Calculated properties

At the DFT (r2SCAN) level, tetragonal SnAl2SrO6 (P4/mmm, No. 123) shows a volume per atom of 10.2 A^3/atom. According to PW91, wurtzite indium nitride (P63mc, No. 186) (biaxially strained by -0.5% in the (11-20) plane) has a volume per atom of 16.3 A^3/atom. As measured, unstrained InN (P63mc) has a volume of 15.39 Å³/atom (diffraction). At the PW91 level, L10 RhTi (biaxially strained by +3.6% in the (001) plane) shows a near-Fermi-level density of states (DOS, window half-width ≈ 0.2 eV) of 1.390 states/eV per atom, an avg. Fermi velocity vF of 3.354 10⁵ m/s, an energy difference ΔE with respect to the unstrained lattice of 10.91 meV/atom and a ⟨σ∥⟩ (tension positive) of 2.372 GPa. At the PET-MAD-S 1.6 (machine-learned potential) level, tetragonal ordered AgGa0.5Al0.5Te2 (I-4, No. 82) shows an incompressibility of 46 GPa.